Calculated properties

| Crystal | lab value | Method | Result |
|---|---|---|---|
| beta-silver(I) molybdate | optical gap 3.38 eV (the highest of five samples, the lowest being 3.30 eV, at an unstated temperature, by diffuse reflectance, on a powder) | r2SCAN+D4 | calculated min. direct gap 2.42 eV |
| matlockite-type bismuthyl chloride | formation enthalpy -87.7 kcal/mol (298 K) | r2SCANh | heat of formation -1.39 eV/atom |